Computed values

orthorhombic ordered GaP₀.₅As₀.₅ in Ima2
functional: r2SCAN
remark: doubtful: it includes the strain energy of another functional's geometry
formation energy: -0.47 eV per atom

tetragonal HfZr₂GeO₈ in P-4m2
functional: PBE
calculated smallest direct gap: 1.125 eV

trigonal ordered W₀.₅Mo₀.₅Al₅ in P312, pressurized to 4 GPa
functional: LDA
density of states within about 0.4 eV of the Fermi level: 0.175 states/eV per atom

orthorhombic AuAgHg₂ in Pmm2, (001)-plane biaxial strain: -0.75%
functional: PET-OMAD-S (machine-learned potential)
volume: 18.6 Å³ per atom

hexagonal LuCo₄B in P6/mmm
functional: PBE
volume: 12.0 Å³ per atom

tetragonal TiNbCo₆ in P4/mmm, (001)-plane biaxial strain: +1.5%
functional: PBEsol
density of states within about 0.2 eV of the Fermi level: 1.151 states/eV per atom
energy relative to the unstrained cell: 5.096 meV/atom
mean in-plane stress, positive in tension: 4.949 GPa

orthorhombic Ge₃C₂ in Imm2, pressurized to 16 GPa
functional: rev-vdW-DF2
longest distance from C to its first shell of neighbours: 1.907 Å
change in volume: -11.27 %

monoclinic ZrTiS₂Se₂ in Pm, (100)-plane biaxial strain: -1.2%
functional: PBEsol
density of states within about 0.2 eV of the Fermi level: 0.180 states/eV per atom

BaSrMgTeO6 in F-43m
functional: r2SCAN
mean electron effective mass: 0.38 electron masses

rhombohedral Pt₄Au₃ in R3m
functional: PET-OMat-S (machine-learned potential)
remark: without LO-TO splitting
highest zone-center phonon frequency: 172 cm⁻¹

cubic AlCu in Pm-3m, pressurized to 2 GPa
functional: r2SCAN
density of states within about 0.2 eV of the Fermi level: 0.283 states/eV per atom

beta-Si₃N₄, relaxed from P63
functional: PBE
remark: doubtful: it includes the strain energy of another functional's geometry
formation energy: -1.09 eV per atom
experiment: formation enthalpy = -828 kJ/mol (powder, 298.15 K, fluorine combustion calorimetry)

Ti₄N₄Cl₃Br, sheet
functional: PBEsol
calculated band gap: 0.52 eV

orthorhombic ordered Si₀.₅Ge₀.₅ in Pmm2, +3% (001) biaxial strain, out-of-plane dimension fixed
functional: LDA
energy relative to the unstrained cell: 21.82 meV/atom
mean in-plane stress, positive in tension: 5.239 GPa

orthorhombic TiTaSiGe in Pmmm, (001)-plane biaxial strain: +1%
functional: PET-OMat-S (machine-learned potential)
volume: 16.1 Å³ per atom

tetragonal K₂AgBiSb₂ in P-4m2
functional: PET-MAD-S 1.6 (machine-learned potential)
remark: doubtful: it relaxed to a cell whose proportions differ from the given one's by over 8%
shear modulus (Hill average): 7.76 GPa
Young's modulus (Hill average): 20.71 GPa
elastic constant C11: 30.53 GPa
elastic constant C12: 16.41 GPa
elastic constant C13: 15.09 GPa
elastic constant C33: 33.99 GPa